With r²SCAN, we obtain for tin-site arsenic in Cu$_{4}$SnZn (F$\bar{4}$3m) (1 out of 4) a cell parameter a of 6.895 Å, an average bond length at the dopant site (16 nearest neighbors) of 2.870 Å and a relative change in volume per atom of -0.654 %.
With mBEEF, we obtain for a (0001) thin film of Nb$_{4}$W$_{3}$ (roughly 13 Å in thickness, a {111} face of the cubic parent, outermost tungsten substituted with chromium) a vacuum work function of 4.18 eV.
With TPSS, we obtain for NaLiBe2As2 (P-3m1) (remark: doubtful: it includes the strain energy of another functional's geometry) a heat of formation of -0.45 eV atom⁻¹.
With HSE, we obtain for neutral antisite scandium on the gallium sublattice (14-fold site) in CoGa$_{3}$Sc (Pm$\bar{3}$m) (vs. pure elements, 30 atoms/cell) (remark: doubtful: it includes the strain energy of another functional's geometry) an E$_{form}$ of -0.11 eV.
Calculations on NiPtTa$_{4}$ (I422) with HSE yield a volume per atom of 16.5 Å^3/atom.
With GGA-PBEsol, we obtain for AlGa$_{3}$S$_{4}$Se$_{4}$Zn$_{2}$ (P222) a mean separation ⟨d⟩ between aluminum and its 4 closest neighbors of 2.289 Å.
Calculations on a neutral C-on-N antisite (site 2 of 3) in HfNb5C3N3 (P3m1) (48-atom cell) with r²SCAN yield a mean density of states in a window of roughly ±0.4 eV centred on E$_{F}$ of 0.319 states/eV per atom.
With rev-vdW-DF2, we obtain for the neutral platinum vacancy (site 2 of 3) in Pt$_{3}$S$_{2}$Se$_{6}$Zr (P3m1) (vs. pure elements, 36 atoms/cell) an E$_{form}$ of 3.41 eV.
Calculations on beryllium-site aluminum in Be$_{2}$LiNaP$_{2}$ (P$\bar{3}$m1) (1 out of 8) with MACE-MPA-0 (machine-learned potential) yield a substitution energy of 0.27 eV.
Calculations on the (11-20) surface of Ti4GaGeN2 (P-6m2) (6.0 Å film) with vdW-DF3-opt1 yield a mean density of states in a window of roughly ±0.2 eV centred on E$_{F}$ of 0.638 states/eV per atom.
Calculations on PrAlO3 (R-3c) with TASK yield a net magnetization of 0.40 μB/atom.
Calculations on the (010) surface of Ir3Zn2Ga (Cmmm) (12.7 Å film) with OFR2 yield a mean density of states in a window of roughly ±0.2 eV centred on E$_{F}$ of 0.707 states/eV per atom.
With GGA-PBEsol, we obtain for C$_{9}$Ca$_{9}$Se$_{2}$Te (P$\bar{6}$2m) a bulk modulus B of 61 GPa.
Calculations on the neutral tantalum vacancy (site 2 of 3) in Nb$_{6}$PdTa$_{5}$ (Immm) (vs. pure elements, 24 atoms/cell) with r²SCAN yield an E$_{form}$ of 2.38 eV.
With PET-OMat-S (machine-learned potential), we obtain for a neutral Ca vacancy in BaCaZnS3 (Cmcm) (36-atom cell, from the pure elements) an E$_{form}$ of 6.85 eV.
Calculations on aluminum-site silicon (site 1 of 2) in Al$_{3}$Ir (Pnma) (1 out of 24) with HSE (remark: doubtful: it includes the strain energy of another functional's geometry) yield a substitution energy of 0.74 eV.
With PET-OMat-S (machine-learned potential), we obtain for AgGaMg$_{6}$ (Fmmm) a volume per atom of 21.0 Å^3/atom.
With r²SCAN, we obtain for the neutral silicon vacancy (site 3 of 4) in GeSi$_{4}$Sn$_{3}$ (P3m1) (vs. pure elements, 32 atoms/cell) an E$_{form}$ of 1.94 eV.
Calculations on the (100) face of tetragonal GaPd2LaGe (P4/nmm, No. 129) (film thickness 4.3 Å) with r²SCAN+rVV10 yield a mean density of states in a window of roughly ±0.2 eV centred on E$_{F}$ of 0.633 states/eV per atom.
Calculations on a (010) thin film of BiPd$_{4}$Pt (about 8 Å thick, orientation given in the ordered crystal's axes, with gold in place of the outermost palladium) with WC yield a calculated E$_{g}$ of 0.00 eV.
Calculations on the NbSbTi(001) surface (P4/nmm) (slab thickness = 17.6 Å) with vdW-DF3-opt2 yield a mean density of states in a window of roughly ±0.2 eV centred on E$_{F}$ of 0.888 states/eV per atom.
With WC, we obtain for the Ta$_{5}$W(110) surface (P4/mmm) (slab thickness = 9.2 Å) a vacuum work function of 4.41 eV.
With PET-OMat-S (machine-learned potential), we obtain for S$_{2}$SeY$_{4}$ (R$\bar{3}$m) a volume per atom of 24.1 Å^3/atom.
With rVV10, we obtain for the neutral tellurium vacancy in Te$_{2}$Ti$_{3}$ (I4/mmm) (calculated in a cell of 45 atoms) a mean density of states in a window of roughly ±0.4 eV centred on E$_{F}$ of 0.980 states/eV per atom.
With r²SCAN, we obtain for the (110) surface of L10 FeNi (P4/mmm) (3.5 Å film) (remark: doubtful: it includes the strain energy of another functional's geometry) a specific surface energy of 2.49 J/m^2.
Calculations on SrCuFeCoF8 (Cmm2) with GGA-PBEsol (remark: doubtful) yield a mean density of states in a window of roughly ±0.4 eV centred on E$_{F}$ of 0.675 states/eV per atom.
With r²SCAN+rVV10, we obtain for Fe substituting for Ga in β-GaSe (P63/mmc) (1 in 16) a substitution energy of 1.79 eV.
With BLYP, we obtain for magnesium-site aluminum in antifluorite magnesium germanide (1 out of 32) a calculated largest eigenvalue gap in the neighborhood of the Fermi level of 0.282 eV and a calculated HOMO-LUMO energy gap ΔE$_{HL}$ of 0.000 eV. As measured, undoped Mg2Ge (Fm-3m) has a band gap of 0.54 eV (polycrystal).
Calculations on the N$_{6}$ScY$_{5}$(010) surface (C2/m) (slab thickness = 15.3 Å) with HISS yield an ionisation energy of 3.14 eV.
Calculations on W2N3 (P63/mmc) with HISS yield a mean density of states in a window of roughly ±0.4 eV centred on E$_{F}$ of 0.255 states/eV per atom.
Calculations on AsRuSe (P2$_{1}$/c) with PBEsol+DMFT yield a largest lasting magnetic moment of any d shell in the paramagnetic regime of 0.043 μ_B and a max. d-shell μ$_{inst}$ of 1.416 μ_B.
With r²SCAN, we obtain for a neutral Si-on-C antisite (site 3 of 3) in Si3C (R3) (48-atom cell) (remark: doubtful: the result may have an error that comes from the set-up or the analysis) a mean outward displacement of first-shell atoms from the defect site of 0.272 Å.